Calculated properties

Task: estimate the r2SCAN+rVV10 result for K2AgSb (Cmcm).
Answer: shear modulus 11 GPa and Young's modulus 27 GPa

Task: estimate the r2SCAN+rVV10 result for CsNi2As2 (I4/mmm).
Answer: formation energy -0.5 eV per atom

Task: estimate the r2SCAN result for a (310) slab of CaNi2In2 (C2/m) (ISPIN = 1).
Answer: work function 3.9 eV

Task: estimate the r2SCAN result for a (010) slab of Cd(OH)F (P212121) (against: Si) (remark: edges about 1.0 eV higher on a face of like energy).
Answer: semilocal ionisation energy 7.34 eV and semilocal electron affinity 4.74 eV

Task: estimate the HSE06 result for KGaSiSe4 (I222).
Answer: calculated band gap 2.9 eV

Task: estimate the HSE06 result for Mg4InSbTe4 (Imm2).
Answer: volume 34 Å³ per atom

Task: estimate the r2SCAN result for Mn3Fe2Ge2Si (Cmcm).
Answer: volume 13 Å³ per atom

Q: What does r2SCAN+rVV10 give for Cs12(HF)(SH)6(SeH)4Te (Pm)?
A: The shear modulus is 9 GPa and the Young's modulus is 24 GPa.

Q: What does DD-r2SCANH with spin-orbit coupling give for chalcopyrite CuGaTe2?
A: The excess of the least direct gap over the band gap by DD-r2SCANH is 0.00 eV.

Q: What does r2SCAN give for NaSr7Ge8O24 (Pm-3m)?
A: The bulk modulus is 191 GPa.

Task: estimate the r2SCAN+rVV10 result for a (110) slab of BeSiP2 (Pna21).
Answer: surface energy 1.2 J/m²

Task: estimate the HSE06 result for Sr3Al2O5Te (P4/mmm).
Answer: calculated band gap 1.5 eV

Q: What does r2SCAN+rVV10 give for the (110) surface of zinc-blende ZnSe (F-43m)?
A: The surface energy is 0.6 J/m².
As measured, it has a surface energy of 0.6 J/m² ((110) face, fracture energy, fracture experiments).

Task: estimate the HSEsol result for ordered Ba0.5Sr0.5Si2 (Pnma).
Answer: calculated least direct gap 1.23 eV, calculated band gap with spin-orbit coupling 1.11 eV, density 3.55 g/cm³ and energy above competing phases 17 meV/atom

Task: estimate the r2SCAN result for PdBi3 (Ccce) (no spin).
Answer: volume 28 Å³ per atom

Q: What does r2SCAN+rVV10 give for AgSnF6 (P-1)?
A: The volume is 14 Å³ per atom.
In the lab, AgSnF6 (P-1) shows a volume of 14.73 Å³/atom (diffraction).

Q: What does r2SCAN give for a (001) slab of Cs13NaMgGe16 (P21/c) (remark: perhaps lowered by a distortion)?
A: The surface energy is 0.2 J/m².

Q: What does r2SCAN give for Ta2Ru2SnTe (I-42d)?
A: The density is 11.51 g/cm³, the energy above competing phases is 55 meV/atom and the cohesive energy is 6.02 eV/atom.

Task: estimate the HSE06 with spin-orbit coupling result for ordered Ge0.5Si0.5P (R3m).
Answer: excess of the least direct gap over the band gap by HSE06 with spin-orbit coupling 1.52 eV and narrowing of HSE06's band gap by spin-orbit coupling 0.00 eV

Task: estimate the HSE06 result for Ca2Al2Hf2O9 (Pbcn).
Answer: calculated band gap 6.8 eV

Task: estimate the r2SCAN+rVV10 result for the (010) surface of AgMg3PdVO4(PO4)2 (C2/c).
Answer: surface energy 1.1 J/m²

Q: What does r2SCAN give for a (100) slab of KSiON (P212121)?
A: The surface energy is 0.9 J/m².

Task: estimate the HSE06 result for K4Ge2Te (Fd-3m).
Answer: calculated band gap 2.0 eV

Q: What does the study of a defect (r2SCAN, against HSE06's band edges) give for arsenic incorporated on the selenium sublattice (As_Se) in antifluorite K2Se (Fm-3m)?
A: The defect's formation energy in mid-gap, under the growth that favours it is 0.74 eV.